C4H10N4O2 (C2/c): calculated and measured properties

Volume. Experiment gives 9.58 Å³/atom (296 K, diffraction). Calculations give 8.27 Å³/atom with r²SCAN+rVV10.